Simulation summary

We ran Ziman's formula (on r2SCAN's electron-phonon coupling, with PBEsol's spin-orbit correction) on La3SbSe2 in Immm and found that its rise of the phonon-limited resistivity with temperature at 300 K in r2SCAN, with any correction for spin-orbit coupling is 0.347 % per K.

We ran r2SCAN+rVV10 on CuBe2GaTe4 in I-42m and found that its bulk modulus is 60 GPa.

We ran r2SCAN+rVV10 on La3Au2N in Cmcm and found that its energy of formation is -1.07 eV per atom.

When Nb3N2 in R-3c is calculated with DFT-r2SCAN, the shear modulus is 130 GPa and the Young's modulus is 339 GPa.

When the (10-11) surface of LiCaPb in P-6m2 is calculated with DFT-r2SCAN, the surface energy is 0.72 J/m².

In the lab, Sr3SiO (Pnma) shows a band gap of 0.84 eV (powder, diffuse reflectance). We ran DFT-HSE06 on orthorhombic antiperovskite Sr3SiO and found that its calculated band gap is 0.71 eV.

We ran r2SCAN+U on Mn3O2F4 in P42/mnm and found that its free path beyond which half of the heat is carried at 300 K by the Boltzmann equation in r2SCAN+U is 19.5 nm and its share of the heat-carrying phonons' scattering that is by four-phonon collisions at 300 K by the Boltzmann equation in r2SCAN+U is 7.4 %.

When Mg2HgCdSe4 in I-42m (gap: HSE06, wavelength: 589, thickness: 500) is calculated with r2SCAN with spin-orbit coupling, by independent particles and with the shift to HSE06's gap, at long wavelengths, the long-wave refractive index by independent particles with spin-orbit coupling is 2.39 and the long-wave birefringence by independent particles with spin-orbit coupling is 0.007.

We ran Meep, on r2SCAN on La4N3H in Cmmm and found that its wire-grid extinction ratio at 248 nm is 31.5 dB and its wire-grid transmittance at 248 nm is 45 %.

We ran DFT-HSE06 on AgV2O6 in P-1 (temperature: 300) and found that its share of the heat-carrying phonons' scattering that is by four-phonon collisions at 300 K by the Boltzmann equation in HSE06 is 23.5 % and its free path beyond which half of the heat is carried at 300 K by the Boltzmann equation in HSE06 is 5.8 nm.

When Ti2MnFe3 in P63/mmc (j: 1.2, double counting: fixed, bands: r2scan, kelvin: 600) is calculated with r2SCAN+DMFT at 600 K with J = 1.2 eV and a fixed double counting, the resistivity's change with a tenth of the assumed scattering rate is 2 %, the paramagnet's power factor at 600 K by DMFT is 0.0 μW/(cm K²) and the paramagnet's electronic thermal conductivity at 600 K by DMFT is 10.7 W/(m K).

Experiment gives Cu2CdSiS4 (Pmn21) a volume of 19.24 Å³/atom (diffraction). When Cu2CdSiS4 in I-42m is calculated with DFT-r2SCAN, the volume is 19.1 Å³ per atom.

When Sr3Ga2O6 in I4/mmm (gap: HSE06, wavelength: 589, thickness: 500) is calculated with r2SCAN with spin-orbit coupling, by independent particles and with the shift to HSE06's gap, at long wavelengths, the long-wave refractive index by independent particles with spin-orbit coupling is 1.887 and the long-wave birefringence by independent particles with spin-orbit coupling is 0.040.

In experiments on CdTiO3 (R-3), the volume is 11.85 Å³/atom (diffraction). When ilmenite cadmium titanium oxide is calculated with DFT-r2SCAN, the volume is 11.8 Å³ per atom.

When CdAl4As4Se in R3m is calculated with DD-RSH-CAM with spin-orbit coupling, the calculated band gap is 2.32 eV.

We ran DFT-r2SCAN on a (01-12) slab of Ag6(TeO6)(O2) in R-3 and found that its surface energy is 0.52 J/m².

When YCuSi2 in C2/m is calculated with DFT-r2SCAN, the volume is 16.8 Å³ per atom.

When Cu2SiSe3 in Cc is calculated with r2SCANh, the energy of formation is -0.41 eV per atom.

When Os2Be2Al in P4/mbm is calculated with DFT-r2SCAN, the volume is 11.1 Å³ per atom.

We ran r2SCAN+rVV10 on ScInS3 in R3m (temperature: 300) and found that its lattice thermal conductivity along c at 300 K by the Boltzmann equation in r2SCAN is 2.15 W/(m K).

We ran DFT-HSE06 on Ba6ZrO8 in Fm-3m and found that its lattice thermal conductivity in its best direction at 300 K by the Boltzmann equation in HSE06 is 1.67 W/(m K).

We ran DFT-r2SCAN on In2HfS3 in P21/m and found that its net moment is 0.00 μB per atom.

We ran r2SCAN+rVV10 on the (103) MgCdGe2P4 surface in I-4 and found that its surface energy is 0.96 J/m².

We ran a thermal average over PBEsol's bands (fitted to HSE06's) on GaSnO3 in P-31m and found that its electrons' conductivity mass on HSE06's bands is 0.275 mₑ.